DFT results

DFT (PBE) gives alpha-cristobalite GeO<sub>2</sub> a shear modulus (Hill average) of 23.70 GPa, a Young's modulus (Hill average) of 51.42 GPa, an elastic constant C11 of 46.17 GPa, an elastic constant C12 of 3.38 GPa and an elastic constant C13 of 11.22 GPa. When GeO2 (amorphous, vitreous) is measured, the shear modulus is 18.1 GPa (298 K) and the Young's modulus is 43.3 GPa (298 K).
DFT (PBEsol) predicts that SbBN<sub>2</sub> (P-4m2) has a volume of 10.3 Å³ per atom.
DFT (PBE) gives rock-salt PbS a hole mass (harmonic mean over directions) of 0.114 m_e. Experiment gives it a hole mass of 0.1 m_e.
rev-vdW-DF2 gives BN (P-6m2) a calculated band gap of 4.29 eV. Experiment gives BN (P-6m2) an optical gap of 6.04 eV (deep-UV cryogenic micro-photoluminescence of the exciton).
GLLB-SC predicts that K2PdC2 (P-3m1) (+1% uniaxial strain along [0001]) (remark: doubtful) has a hole mass (harmonic mean over directions) of 0.800 m_e.
MACE-MPA-0 (machine-learned potential) predicts that NiAs-type ScTe (P6<sub>3</sub>/mmc) (-1.2% [0001] uniaxial strain) (remark: without LO-TO splitting) has a top optical phonon of 184 cm⁻¹.
DFT (PBEsol) gives MgSiO3 (R-3c) a lowest optical phonon at the zone centre (negative if imaginary) of 76.28 cm⁻¹, a mean electronic relative permittivity of 3.288, a lattice thermal conductivity along the c axis at 300 K of 3.696 W/(m K), a long-wavelength refractive index (mean over directions) of 1.813 and a birefringence (extraordinary less ordinary index) of 0.004. As measured, MgSiO3 (enstatite (orthorhombic), Pbca) has a size of the birefringence of 0.009. As measured, MgSiO3 (Pbca) has an electronic permittivity of 2.76 (along a, 60 K, polarised infrared reflectance). As measured, MgSiO3 (clinoenstatite) has a refractive index of 1.66 (at 589 nm, single listed index). As measured, MgSiO3 (enstatite, Pbca) has a thermal conductivity of 4.34 W/(m K) (293 K).
LAK gives MoTaW<sub>2</sub> (P4/mmm) a density of states within about 0.2 eV of the Fermi level of 0.339 states/eV per atom and a mean Fermi velocity of 7.655 10⁵ m/s.